Formula; Symmetry; Case; Functional; Remark; Calculated Eg [eV]; measured
Mg2OS; Pmmn; 4 GPa; WC; -; 3.22; -
FrKBrCl; P2/m; -; HSE06 hybrid DFT; -; 5.33; -
Al3B2P5; R3m; -; PBE0+SOC; -; 2.29; -
Zr8LiPdAg2; I4/mmm; +4.5% shear strain between [100] and [001]; HSE12; -; 0.00; -
Zr4VCr3Ge4; C2/m; -; GGA-PBEsol; doubtful; 0.00; -
SrAuSi; P-6m2; -; HSEsol; -; 0.00; -
hexagonal MoTe2; -; -; LDA (VWN); -; 0.74; band gap 0.83 eV (2H hexagonal)
Pd5Tl; Cmmm; -; r2SCAN meta-GGA; -; 0.00; -
SrCaI4; P2/m; (100) in-plane biaxial strain of -1%; HSE06+D3; -; 4.70; -
AlSbO4; Cmmm; -; SOGGA11; -; 2.31; -
Rb3CdH5; I4/mcm; -; HSE06 hybrid DFT; -; 4.18; -
gamma-GaSe; R3m; -; HSE06+D3(BJ); -; 1.86; band gap 2.1 eV (Photoluminescence)